Q: What does CAM-B3LYP give for N substituting for S (next to 3 Hf) in HfSn2S2Se4 in P3m1 (1 in 8) (remark: doubtful: a missing or small moment may come from starting with too little spin, or none)?
A: The calculated largest E_g near the Fermi energy is 1.633 eV, the total spin moment m_s of the cell is 0.000 Bohr magnetons and the highest spin moment of any atom is 0.000 Bohr magnetons.

Q: What does DFT (r2SCAN) give for the point defect In_Cd⁰ in tetragonal CdIn2Se4 in I-42m (28-site supercell)?
A: The mean outward NN displacement Δr around the defect is -0.023 Å and the largest displacement of a host atom is 0.040 Å.

Q: What does optB88-vdW give for the (11-20) surface of rhombohedral Sr3Ca5 in R-3m (6.0 Å thick film) (remark: doubtful)?
A: The N(E) within ~0.2 eV of E_F is 1.659 states/eV per atom.

Task: estimate the hybrid DFT (HSE06) result for the (110) surface of cubic TiVRhGa in F-43m (4.3 Å thick film).
Answer: highest spin moment of any atom 2.511 Bohr magnetons

Q: What does DFT-PBEsol give for the point defect Cl_Se (site 2 of 6) in a sheet of ScBi2SbSe6 (on 1 of 24 sublattice sites)?
A: The calculated largest E_g near the Fermi energy is 0.787 eV and the calculated energy separation between the highest filled and lowest empty states is 0.000 eV.

Q: What does DFT (r2SCAN) give for the point defect Al_i⁰ in orthorhombic Sc2Ga5Al in Pbam (32-site supercell)?
A: The largest displacement of a host atom is 0.567 Å.

Q: What does r²SCAN+rVV10 give for trigonal KLiMnCl6 in P312?
A: The highest spin moment of any atom is 2.987 Bohr magnetons.

Q: What does DFT-PBEsol give for the point defect V_P⁰ (site 4 of 6) in monoclinic Ga2AlP3 in Cm (36-site supercell) (remark: doubtful)?
A: The total spin moment m_s of the cell is 0.199 Bohr magnetons and the highest spin moment of any atom is 0.020 Bohr magnetons.

Q: What does DFT-PBEsol give for the (0001) surface of alpha-quartz SiO2 in P3221 (9.1 Å film)?
A: The CBM depth below vacuum is 4.69 eV.
Experimentally, SiO2 (amorphous) has an electron affinity of 0.9 eV (298 K).

Q: What does DFT-PBEsol give for the point defect P_O in β-TeO3 (on 1 of 24 sublattice sites)?
A: The calculated largest E_g near the Fermi energy is 0.364 eV and the calculated energy separation between the highest filled and lowest empty states is 0.000 eV.
Experimentally, undoped TeO3 (VF3-type rhombohedral (phase I, beta-TeO3), R-3c) has a band gap of 3.25 eV (powder).

Q: What does DFT (r2SCAN) give for tetragonal Sc3ZnAl2 in P4/mmm?
A: The a is 3.303 Å and the c is 10.43 Å.

Q: What does r²SCAN+SOC give for trigonal TaReSi in P31m?
A: The N(E) within ~0.4 eV of E_F is 0.532 states/eV per atom.

Q: What does HISS give for the (110) surface of tetragonal V3W2Al in P4/mmm (8.8 Å thick film)?
A: The N(E) within ~0.2 eV of E_F is 0.554 states/eV per atom.

Q: What does DFT (r2SCAN) give for the point defect Ge_C (site 2 of 3) in rhombohedral Nb2Ti3C5 in R-3m (on 1 of 20 sublattice sites)?
A: The N(E) within ~0.4 eV of E_F is 0.301 states/eV per atom.

Q: What does DFT (r2SCAN) give for the (100) surface of GeTe in P4/m (11.1 Å film)?
A: The average nearest-neighbor distance is 2.730 Å, the slab thickness d between the centres of the outermost atoms is 8.615 Å and the minimum interatomic distance is 2.702 Å.

Task: estimate the DFT-PBEsol result for Ni substituting for Al (site 3 of 6) in MnCu3Al6 in P3m1 (1 in 24).
Answer: N(E) within ~0.4 eV of E_F 0.392 states/eV per atom, spin polarisation of the electronic states near the Fermi level -36.62 %, total spin moment m_s of the cell 6.375 Bohr magnetons and highest spin moment of any atom 1.758 Bohr magnetons